InAlSbP (Pmm2) / PBEsol / volume per atom: 26.9 Å³/atom
TaNbGa<sub>6</sub> (No. 65), 1:1 superlattice / PET-OMat-S (machine-learned potential) / bulk modulus K: 125 GPa
MoSeTe, two-dimensional crystal, 2L, θ = 180°, Se atop Mo / HSE06 / calculated lowest direct bandgap: 1.293 eV
C, two-dimensional crystal / HSE03 / calculated band-gap energy: 0.00 eV
Hf<sub>2</sub>Zr<sub>2</sub>NbVN<sub>6</sub> (No. 156), 1:1 superlattice / PBE (remark: not the ground state) / magnetic moment per atom: 0.03 μB per atom
Cd2MgZnAs2I2 (Pm), 1 + 1 superlattice / PBEsol / calculated band-gap energy: 0.00 eV
cubic SrTiO<sub>3</sub> / PBE / lattice constant a: 3.938 Å / density ρ: 4.989 g/cc / mean NN distance: 2.132 Å / mean separation ⟨d⟩ between titanium and its 6 closest neighbors: 1.969 Å; vs experiment: a = 3.91 Å (single crystal, substrate, X-ray diffraction), density 5.11 g/cm³ (cubic)
NaCl-type CsBr / PBE / enthalpy of formation: -1.89 eV per atom; vs experiment: CsBr (Pm-3m): formation enthalpy -405.8 kJ/mol (298.15 K, evaluated thermochemical data)
InSe, two-dimensional crystal / SCAN / electron affinity (EA): 4.32 eV
GaAlNAs (No. 156) / r2SCAN (remark: doubtful: it includes the strain energy of another functional's geometry) / enthalpy of formation: -0.34 eV per atom
KGeSb (No. 186) / PET-OMAD-S (machine-learned potential) / enthalpy of formation: -0.27 eV per atom
NbAs (No. 109) / PBEsol / volume per atom: 17.1 Å³/atom; vs experiment: volume 17.39 Å³/atom (diffraction)
Sc<sub>2</sub>AlInN<sub>4</sub> (No. 119), 1:1 superlattice / PBE / average electron effective mass: 0.47 m_0
WVSeSTe<sub>2</sub> (No. 156), 1:1 superlattice / LDA / magnetic moment per atom: 0.11 μB per atom
SnPtSe<sub>2</sub>S<sub>2</sub> (No. 11), 2:2 superlattice / rev-vdW-DF2 / m<sub>h</sub>* (harmonic average over directions): 0.430 m_0
Sb<sub>2</sub>Te<sub>3</sub>, two-dimensional crystal, two monolayers in the same orientation, tellurium above antimony / PBE+D3(BJ) / electron affinity (EA): 4.17 eV
Nb6GaSb (Pm-3), 1 + 1 superlattice / PBE (remark: doubtful) / density of states within about 0.4 eV of the Fermi energy: 1.053 states/eV per atom
Zn<sub>2</sub>SeTe (No. 156) / PBE / m<sub>h</sub>* (harmonic average over directions): 0.204 m_0
HfZrCN (No. 6), 2:2 superlattice / PBEsol / density of states within about 0.4 eV of the Fermi energy: 0.248 states/eV per atom
CdZnO<sub>2</sub> (No. 115) / PBEsol / enthalpy of formation: -1.21 eV per atom
SrGe<sub>2</sub> (No. 191) / LDA / volume per atom: 24.0 Å³/atom; vs experiment: SrGe2 (P-3m1): volume 25.11 Å³/atom (diffraction)
TaMo<sub>2</sub> (No. 69) / PET-MAD-S 1.6 (machine-learned potential) / volume per atom: 16.4 Å³/atom
A15 Ta<sub>3</sub>Sb / SCAN (remark: doubtful: it includes the strain energy of another functional's geometry) / enthalpy of formation: -0.16 eV per atom
CdZnSe2 (P63mc) / PBE / volume per atom: 26.6 Å³/atom
GeC, two-dimensional crystal / HSE06 / valence band maximum below the vacuum level: 5.29 eV
Pb<sub>2</sub>Sn<sub>2</sub>Se<sub>2</sub>TeS (No. 123), 2:2 superlattice / PW91 (remark: doubtful: it includes the strain energy of another functional's geometry) / enthalpy of formation: -0.46 eV per atom
Li<sub>2</sub>VSe<sub>2</sub> (No. 42) / PBEsol / magnetic moment per atom: 0.60 μB per atom
BaSrTi<sub>2</sub>O<sub>6</sub> (No. 51), 2:2 superlattice / PBEsol / average electron effective mass: 0.56 m_0
Nb<sub>3</sub>AsP<sub>2</sub> (No. 44) / r2SCAN (remark: doubtful: it includes the strain energy of another functional's geometry) / enthalpy of formation: -0.97 eV per atom
BiSbSe<sub>2</sub>Te, two-dimensional crystal, two monolayers in the same orientation, selenium above bismuth / HSE06 (remark: doubtful: the result may have an error that comes from the set-up or the analysis) / electron affinity (EA): 4.73 eV
hcp Ir / PET-OMAD-S (machine-learned potential) / volume per atom: 14.0 Å³/atom; vs experiment: Ir (Fm-3m): volume 14.15 Å³/atom (diffraction)
MoSe<sub>2</sub>, two-dimensional crystal, parallel bilayer, Se-on-Se stacking / LDA / valence band maximum below the vacuum level: 5.38 eV